Calculated properties

| formula | symmetry | case | lab value | method | remark | result |
|---|---|---|---|---|---|---|
| Al6P2NAs3 | P31m | - | - | DFT-PBE | - | D_calc 3.225 g/cm^3; mean nearest-neighbour distance 2.215 Å; cell parameter a 6.625 Å; unit cell dimension c 6.267 Å; Al-site bond distance averaged over the first neighbor shell 2.258 Å |
| trigonal MoTaSe₃Te | P3m1 | - | - | PBE+D3(BJ) | - | D_calc 8.215 g/cm^3; mean nearest-neighbour distance 2.597 Å; cell parameter a 3.401 Å; unit cell dimension c 12.95 Å; average nearest-neighbor distance at the 6-coordinate Ta site 2.674 Å |
| monoclinic ordered Hf₀.₇₅Zr₀.₂₅N | C2/m | ordered, space group C2/m, 46% unlike pairs | - | DFT-PBEsol | - | D_calc 12.39 g/cm^3; mean nearest-neighbour distance 2.240 Å; cell parameter a 11.04 Å; b 6.383 Å; unit cell dimension c 5.512 Å; lattice angle β of the conventional cell 109.5 degrees |
| rhombohedral MnNi | R-3m | - | - | DFT-PBEsol | doubtful | D_calc 9.170 g/cm^3; mean nearest-neighbour distance 2.422 Å; cell parameter a 2.422 Å; unit cell dimension c 12.15 Å; average nearest-neighbor distance at the 12-coordinate Mn site 2.442 Å |
| zincblende PbSe | - | - | PbSe (Fm-3m): density = 8.1 g/cm³ (300 K) | DFT-PBE | - | D_calc 5.784 g/cm^3; mean nearest-neighbour distance 2.988 Å; cell parameter a 6.901 Å; average nearest-neighbor distance at the 4-coordinate Pb site 2.988 Å |
| Fe3Co2Pd | P4/mmm | - | - | DFT-PBE | - | D_calc 8.824 g/cm^3; mean nearest-neighbour distance 2.492 Å; cell parameter a 2.764 Å; unit cell dimension c 9.650 Å; average nearest-neighbor distance at the 12-coordinate Pd site 2.715 Å |
| monoclinic Al₈C₃Ge₃ | C2/m | - | - | DFT-PBEsol | - | D_calc 3.533 g/cm^3; mean nearest-neighbour distance 2.096 Å; cell parameter a 20.28 Å; b 3.245 Å; unit cell dimension c 6.848 Å; lattice angle β of the conventional cell 101.5 degrees |
| NaCl-type ScSe | - | - | a = 5.437 Å (diffraction) | DFT-PBE | - | D_calc 4.997 g/cm^3; mean nearest-neighbour distance 2.741 Å; cell parameter a 5.482 Å; average nearest-neighbor distance at the 6-coordinate Se site 2.741 Å |
| cubic LaK₃I₆ | Fm-3m | - | - | DFT (r2SCAN) | - | D_calc 3.138 g/cm^3; mean nearest-neighbour distance 3.442 Å; cell parameter a 12.91 Å; average nearest-neighbor distance at the 2-coordinate I site 3.229 Å |
| ZrNbN2 | Amm2 | - | - | DFT (r2SCAN) | - | D_calc 7.794 g/cm^3; mean nearest-neighbour distance 2.231 Å |
| orthorhombic SnTiPb₂O₆ | Pmm2 | - | - | DFT-PBE | - | D_calc 8.140 g/cm^3; mean nearest-neighbour distance 2.065 Å; cell parameter a 4.034 Å; b 8.002 Å; unit cell dimension c 4.278 Å; average nearest-neighbor distance at the 12-coordinate Pb site 2.934 Å |
| monoclinic Hf₂TiKO₆ | C2/m | - | - | DFT-PBE | - | D_calc 5.782 g/cm^3; mean nearest-neighbour distance 2.070 Å; cell parameter a 11.18 Å; b 5.685 Å; unit cell dimension c 5.438 Å; lattice angle β of the conventional cell 116.2 degrees |